InAl3N4 (Amm2), +1.5% biaxial strain in the (001) plane | r²SCAN (remark: without LO-TO splitting) | ω_max(Γ) 743 cm⁻¹
B5N4P (Imm2) | PBEsol | lowest q = 0 optical phonon frequency ν_opt (minus sign if imaginary) 297.1 cm⁻¹
ordered ZnS0.25Se0.5Te0.25 (R3m) | PET-OMat-S (machine-learned potential) | cell volume per atom 24.2 Å3/atom
Cd7S4Se3 (R3m) | r2SCAN+D4 | formation energy from the elements -0.80 eV atom⁻¹
SrMg4Sc (F-43m), +2.4% strain along [110], no Poisson relaxation | AM05 | electronic density of states near the Fermi level (within about 0.2 eV) 0.909 states/eV per atom | strain energy 2.967 meV/atom | uniaxial stress σ (positive in tension) 1.477 GPa
Sc2Hf2O7 (Fd-3m) | DD-RSH-CAM | theoretical smallest valence-to-conduction band gap at the same k-point 4.777 eV
CuAu-ordered copper aluminum diselenide (P-4m2), +1.6% strain along [110], no Poisson relaxation | PET-MAD-S 1.6+D3(BJ) (machine-learned potential) | lowest q = 0 optical phonon frequency ν_opt (minus sign if imaginary) 65.37 cm⁻¹
B2 CoGa, under 9 GPa pressure | r²SCAN | cell volume per atom 11.0 Å3/atom [measured: CoGa (Pm-3m) at ambient pressure: volume = 11.98 Å³/atom (diffraction)]
RuAl2 (I4/mmm) | r²SCAN | lowest q = 0 optical phonon frequency ν_opt (minus sign if imaginary) 257.4 cm⁻¹
Rb2Li2SiO4 (C2/m) | LDA | hole effective mass (harmonic mean over directions) 1.949 mₑ
YRuCu (Imma), (001) biaxial strain, ε_∥ = +2%, ε_⊥ = 0 | r²SCAN | average nearest-neighbor distance ⟨d_NN⟩ 2.764 angstrom | shortest Ru–neighbor distance in the first coordination shell 2.627 angstrom | maximum distance from Ru to its first-shell neighbors 2.681 angstrom
Cs2HgGeSe4 (I-4) | r²SCAN (remark: without LO-TO splitting) | ω_max(Γ) 261 cm⁻¹
CrPt2Pd (P4/mmm) | r²SCAN | magnetic moment 0.74 μB/atom
C4N6 (Cmce), under 6 GPa pressure | HSE06+D3(BJ) | lowest q = 0 optical phonon frequency ν_opt (minus sign if imaginary) 97.07 cm⁻¹
magnesium cyanamide (Pnma), under 3 GPa pressure | PET-OMat-S (machine-learned potential) | κ_l,avg (300 K) 13.10 W m-1 K-1 | direction-averaged lattice contribution to the thermal conductivity at 300 K with every element isotopically pure 13.48 W m-1 K-1
ordered InP0.2As0.6Sb0.2 (Imm2) | r²SCAN | lowest q = 0 optical phonon frequency ν_opt (minus sign if imaginary) 38.17 cm⁻¹ | κ_l,avg (300 K) 12.95 W m-1 K-1 | direction-averaged lattice contribution to the thermal conductivity at 300 K with every element isotopically pure 12.98 W m-1 K-1